Computed values

Calculations on HgCr2O4 (I41/amd) (-1% biaxial strain in the (100) plane) with PBEsol+DMFT yield a largest persistent d-electron local moment in the paramagnet of 2.935 μB and a largest unscreened (instantaneous) d-shell local moment of 3.069 μB.
Calculations on Be2HgZn2Se5 (R3m) with EV93 yield a theoretical direct band gap of 1.155 eV.
With DFT (r2SCAN), we obtain for PdPtNi2Si4 (P1) (P1 chemical order, 67% hetero-pairs) a volume per atom of 13 Å^3/atom.
With PET-OMAD-S (machine-learned potential), we obtain for Cd2Pb4Se3S3 (P1) a lowest optical phonon frequency at Γ (imaginary shown as negative) of 34.11 cm^-1.
With hybrid DFT (HSE06), we obtain for MgBeSi2As4 (I-4) (-3% (001) biaxial strain) a theoretical direct band gap of 1.820 eV, a directional harmonic mean hole mass ⟨1/mh*⟩⁻¹ of 0.266 m_e, an E_strain of 14.87 meV per atom and a ⟨σ∥⟩ (tension positive) of -3.886 GPa.
Calculations on magnesium metaphosphate (P-31m) with DFT-PBEsol yield a θD from the mean sound velocity of 876.9 K.
As measured, unstrained GdH3 (P-3c1) has a volume of 10.13 Å³/atom (diffraction). With PET-OMat-S (machine-learned potential), we obtain for GdH3 (P63/mmc) (-1% biaxial strain in the (0001) plane) a volume per atom of 10 Å^3/atom.
With DFT-PBEsol, we obtain for FeIr3Ga2 (P4/mmm) a ΔHf of -0.3 eV atom⁻¹.
Calculations on Ti2AlN MAX phase (+1.5% biaxial (11-20) strain at constant perpendicular cell length) with MACE-MPA-0 (machine-learned potential) yield an E_strain of 7.228 meV per atom and a ⟨σ∥⟩ (tension positive) of 5.544 GPa.
With DFT (r2SCAN), we obtain for ScIn3S6 (R-3) (-1% biaxial strain in the (10-10) plane) a volume per atom of 22 Å^3/atom.
Calculations on La4Os4AlGa (C2) with PET-OMat-S (machine-learned potential) yield a volume per atom of 23 Å^3/atom.
Calculations on In4SbSe3 (I4/mmm) (+0.5% (001) biaxial strain) with MS-PBEl yield a N(E) within ~0.2 eV of EF of 0.361 states/eV per atom.
Calculations on In2Al4As5P (P3m1) with DFT (r2SCAN) yield a directional harmonic mean hole mass ⟨1/mh*⟩⁻¹ of 0.265 m_e, a Hill shear modulus of 38.51 GPa, a modulus of elasticity (Hill average) of 97.86 GPa, a C11 of 126.4 GPa and a C12 of 48.20 GPa.
Calculations on NbB4 (Immm) with HISS yield a θD from the mean sound velocity of 1047 K.
With DFT (LDA), we obtain for WTiS4 (P-6m2) a N(E) within ~0.2 eV of EF of 0.262 states/eV per atom.
With TM, we obtain for Mg4TiAg5 (P4/mmm) a volume per atom of 17 Å^3/atom.
Calculations on Ti2Cr2C3N (R-3m) with MACE-MPA-0 (machine-learned potential) yield a ΔHf of -0.7 eV atom⁻¹.
With DFT-PBEsol, we obtain for In5PSb4 (Cmmm) a ΔHf of 0.1 eV atom⁻¹.
With SCAN, we obtain for SnCd3SSe3 (I4mm) a theoretical band gap of 0.0 eV.
Calculations on SbBS (R-3m) with hybrid DFT (HSE06) yield a N(E) within ~0.2 eV of EF of 0.104 states/eV per atom.
With rVV10, we obtain for EuRuAs (P4/nmm) a bulk modulus of 73 GPa.
Calculations on CrRu4 (I4/m) with PBEsol+DMFT yield a largest persistent d-electron local moment in the paramagnet of 0.643 μB, a largest unscreened (instantaneous) d-shell local moment of 2.192 μB and a m*/m_band of 1.344.
Calculations on V2MoS8 (Cmm2) (at 1.5 GPa) with DFT (LDA) yield a N(E) within ~0.4 eV of EF of 0.384 states/eV per atom.
Experiment gives unstrained SiO2 (phase not stated) a band gap of 9.0 eV (indirect). With hybrid DFT (HSE06), we obtain for silica (I41/amd) (+1% axial strain along [100] at fixed cross-section) a theoretical band gap of 7.4 eV.